First-principles data

| Compound | Symmetry | Case | Theory | Remark | Result | experimental value |
|---|---|---|---|---|---|---|
| Hf$_2$ZrSnO$_8$ | Cm | - | r2SCAN meta-GGA | - | volume 14.0 Å³/atom | - |
| ZrTi$_3$Si$_3$Ge | Pm | neutral titanium vacancy (VTi) (site 1 of 3), 32-atom cell | DFT (PBE) | - | density of states within about 0.4 eV of the Fermi level 0.469 states/eV per atom | - |
| Ta3NbGe2Se2 | C2 | - | WC | - | formation energy -0.38 eV/atom | - |
| In$_3$GaO$_6$ | R3 | neutral indium vacancy (VIn) (site 2 of 3), 40-atom cell | DFT (PBE) | - | net spin moment of the cell 2.998 μB; largest spin moment on one atom 0.416 μB | - |
| Cd6SeS5 | Cm | - | DFT (PBEsol) | - | formation energy -0.63 eV/atom | - |
| NbW$_3$Se$_2$S$_6$ | Pm | - | rev-vdW-DF2 | - | formation energy -0.79 eV/atom | - |
| MgScGe$_2$ | Amm2 | (010) slab, 6.1 Å film | DFT (PBEsol) | - | mean distance to the nearest neighbour 2.634 Å; distance between the film's outermost nuclei 4.326 Å; shortest distance between two atoms 2.469 Å | - |
| PbSiAs2 | R3m | sheet, 3 layers | r2SCAN+D3(BJ) | - | calculated band gap 0.00 eV | - |
| Sc$_2$TiSiO$_7$ | Cm | neutral scandium vacancy (VSc), 33-atom cell | PBE0 | - | calculated widest gap near the Fermi level 3.083 eV; calculated gap between filled and empty levels 1.917 eV; net spin moment of the cell 3 μB; largest spin moment on one atom 0.515 μB | - |
| W$_6$C$_5$ | C2/m | (110) slab, 13.1 Å film | DFT (PBEsol) | - | work function 4.35 eV | - |
| Ta$_2$Si | Ibam | germanium on the silicon site (GeSi), under -1% of biaxial strain in the (100) plane, 1 in 8 | r2SCAN meta-GGA | - | density of states within about 0.4 eV of the Fermi level 0.521 states/eV per atom | - |
| hexagonal Ni$_3$Sn | - | (0001) slab, 10.5 Å film | DFT (PBEsol) | doubtful | density of states within about 0.2 eV of the Fermi level 0.837 states/eV per atom | - |
| WMoO$_2$S$_2$ | P$\bar{6}$m2 | - | PBE+D3(BJ) | - | lattice constant a 2.970 Å; lattice constant c 11.25 Å | - |
| 3R-MoTe$_2$ | R3m | 2D sheet, 1 layer | DFT-LDA | - | calculated smallest direct gap 1.024 eV | bulk MoTe2 (P63/mmc): smallest direct gap 1.03 eV (room-temperature photoluminescence) |
| BiSbSeTe$_2$ | Cm | neutral antimony vacancy (VSb) (site 1 of 2), 30-atom cell, from the pure elements | TPSS | doubtful: it includes the strain energy of another functional's geometry | formation energy 1.72 eV | - |
| Sn2PtS2Se4 | Cm | - | PET-OMAD-S+D3(BJ) (machine-learned potential) | - | formation energy -0.45 eV/atom | - |
| YSb | - | (001)-oriented film, about 9 Å thick, with Sc for the outermost Y | HSE06 hybrid DFT | - | calculated band gap 0.00 eV | - |
| Sr | Im$\bar{3}$m | (110) slab, 9.9 Å film | DFT (PBEsol) | - | work function 2.53 eV | Sr (fcc, Fm-3m): work function 2.74 eV (photoelectric) |
| PbSn$_4$Se$_5$ | I4/mmm | (100) slab, 8.6 Å film | DFT-LDA | doubtful: it includes the strain energy of another functional's geometry | surface energy 0.39 J/m2 | - |
| SnSi$_6$Ge$_7$ | R3 | - | DFT (PBEsol) | - | lattice constant a 10.53 Å; lattice constant c 9.749 Å | - |
| Au | Fm$\bar{3}$m | substitutional copper (CuAu), 1 in 27 | MS2 | doubtful | density of states within about 0.4 eV of the Fermi level 0.255 states/eV per atom | - |
| Na$_2$HCl | C2/m | oxygen on the chlorine site (OCl), under +0.5% of biaxial strain in the (10-10) plane ({211} on the underlying cubic axes), 1 in 9 | DFT (PBE) | - | lattice constant a 6.409 Å; lattice constant b 3.794 Å; lattice constant c 6.549 Å; mean distance from the doped site to its 6 nearest neighbours 2.518 Å; change in volume per atom -1.557 % | - |
| ZnSn$_3$O$_4$ | I4mm | 2D sheet, 3 layers | PBE+D3(BJ) | - | calculated smallest direct gap 1.741 eV | - |
| In$_3$PSb$_2$ | Imm2 | (010) slab, 13.4 Å film | DFT-LDA | - | electron affinity 4.40 eV | - |